Calculated properties

- ordered Cd0.5Zn0.5Se (P3m1), at 4 GPa: DFT-PBEsol (remark: without LO-TO splitting) top zone-centre optical mode 231 1/cm
- Sr2NbSnO6 (P4/mmm): MACE-MPA-0 (machine-learned potential) (remark: without LO-TO splitting) top zone-centre optical mode 596 1/cm
- GaN (P6_3/mmc): DFT (r2SCAN) (remark: without LO-TO splitting) top zone-centre optical mode 628 1/cm; vs lab value: GaN (F-43m): highest zone-centre phonon 552 cm⁻¹
- FePb2TaO6 (C2/m): PET-OMat-S (machine-learned potential) (remark: without LO-TO splitting) top zone-centre optical mode 741 1/cm
- HgSiNP (P3m1): PET-OMat-S (machine-learned potential) (remark: without LO-TO splitting) top zone-centre optical mode 921 1/cm
- MoSi2-type Hf2Cu (I4/mmm): DFT-PBEsol (remark: without LO-TO splitting) top zone-centre optical mode 162 1/cm
- WZ GaAs: DFT-PBEsol (remark: without LO-TO splitting) top zone-centre optical mode 268 1/cm; vs lab value: GaAs (P63mc): highest zone-centre phonon 267 cm⁻¹ (nanostructure, Raman scattering at room temperature)
- Al2Ta (P6/mmm): SevenNet-l3i5 (machine-learned potential) (remark: without LO-TO splitting) top zone-centre optical mode 402 1/cm
- ordered In0.5Ga0.5Sb (P3m1): PET-MAD-S 1.6 (machine-learned potential) (remark: without LO-TO splitting) top zone-centre optical mode 204 1/cm
- zinc-blende HfC (F-43m), +2.4% uniaxial strain along [111]: rev-vdW-DF2 (remark: without LO-TO splitting) top zone-centre optical mode 555 1/cm
- alpha-Mg3Bi2 (P-3m1): optB86b-vdW (remark: without LO-TO splitting) top zone-centre optical mode 230 1/cm
- rock salt ZnS: DFT (LDA) (remark: without LO-TO splitting) top zone-centre optical mode 136 1/cm; vs lab value: ZnS (F-43m): highest zone-centre phonon 277.5 cm⁻¹ (16 K, Raman scattering)
- HfVN2 (Pmmn): vdW-DF-C09 (remark: without LO-TO splitting) top zone-centre optical mode 701 1/cm
- antiperovskite Ti3AlN, +3% uniaxial strain along [110]: SevenNet-l3i5 (machine-learned potential) (remark: without LO-TO splitting) top zone-centre optical mode 514 1/cm
- ordered Si0.5Ge0.5 (R-3m), -1% biaxial strain in the (11-20) plane: DFT-PBEsol (remark: without LO-TO splitting) top zone-centre optical mode 478 1/cm; vs lab value: Si0.5Ge0.5 (diamond-type random alloy, Fd-3m): highest zone-centre phonon 490 cm⁻¹ (film, 300 K, Raman scattering)
- La3Au4 (R-3): SevenNet-0 (machine-learned potential) (remark: without LO-TO splitting) top zone-centre optical mode 102 1/cm